First-principles data

Bi$_8$Te$_3$ (R$\bar{3}$m); r2SCAN+rVV10; rise in the lattice thermal conductivity in r2SCAN at 300 K with one isotope of each element: 0.3 %
Pd4Al3Ge (R3), start: PBEsol; G0W0@PBEsol; lifetime of electrons at 2 eV by G0W0 from PBEsol: 11.3 fs; inelastic mean free path of electrons at 2 eV by G0W0 from PBEsol: 5.7 nm; lifetime of holes at 2 eV by G0W0 from PBEsol: 12.7 fs; inelastic mean free path of holes at 2 eV by G0W0 from PBEsol: 3.99 nm; inelastic mean free path of electrons at 5 eV by G0W0 from PBEsol: 2.2 nm
AgZn$_3$GaS$_5$ (C222$_1$); hybrid DFT (HSE06); volume: 20.6 Å³/atom
V$_3$Sn (Pm$\bar{3}$n); DFT (r2SCAN); largest atomic moment: 1.51 μB; magnetisation: 0.00 T; size of the spin polarisation at Fermi level: 0.00 %; lead of parallel spins over the best other order: -56 meV per magnetic atom
Ag$_2$BeSiS$_4$ (I$\bar{4}$); r2SCAN+rVV10; bulk modulus: 78 GPa
tetragonal LiMnO2 (I41/amd); DFT (r2SCAN); largest atomic moment: 3.20 μB; magnetisation: 0.00 T; lead of parallel spins over the best other order: -84 meV per magnetic atom; vs expt.: LiMnO2 (Pmmn): ordered moment 3.69 μB (for Mn, at 11 K, by neutron diffraction, on a powder)
V2PtC (P63/mmc), (10-11) surface; DFT (r2SCAN); surface energy: 2.46 J/m2
HoCd$_3$Pb (Cmmm), (151) surface plane; DFT (r2SCAN); work function: 3.84 eV
SbSe2 (C2/m); r2SCAN+rVV10; energy of formation: -0.24 eV/atom
NaTl-type LiAl; DFT (r2SCAN); resistivity at 300 K of a square wire 8 nm wide in r2SCAN, with any correction for spin-orbit coupling: 103.1 μΩ cm; Drude lifetime of the electrons at 300 K in r2SCAN, with any correction for spin-orbit coupling: 19.3 fs; phonon-limited resistivity at 77 K by Ziman's formula: 4.38 μΩ cm; plasma energy in r2SCAN, with any correction for spin-orbit coupling: 2.54 eV; rise of the phonon-limited resistivity with temperature at 300 K in r2SCAN, with any correction for spin-orbit coupling: 0.394 % per K; ratio of the highest to the lowest resistivity by direction in r2SCAN, with any correction for spin-orbit coupling: 1.00
SrCu$_2$GeSe$_4$ (Ama2), temperature: 600, bands: hse06, doping: 19; Boltzmann transport with scattering in proportion to the density of states (r2SCAN's bands fitted to HSE06's, with spin-orbit coupling); Seebeck coefficient with 10¹⁹ electrons per cm³ at 600 K, with scattering in proportion to the density of states: -320 μV/K; Seebeck coefficient with 10¹⁹ holes per cm³ at 600 K, with scattering in proportion to the density of states: 382 μV/K
CrO$_2$ (Pnma); hybrid DFT (HSE06); calculated band gap: 0.76 eV
Er$_3$Au$_3$Sb$_4$ (I$\bar{4}$3d); r2SCAN+rVV10; bulk modulus: 94 GPa
Li$_7$TaO$_6$ (R3); hybrid DFT (HSE06); calculated band gap: 6.18 eV
PdSe$_2$ (C2/c), (110) surface plane; DFT (r2SCAN); surface energy: 0.65 J/m2
MgZnGa$_2$ (P4/mmm), (212) surface plane; DFT (r2SCAN); work function: 3.97 eV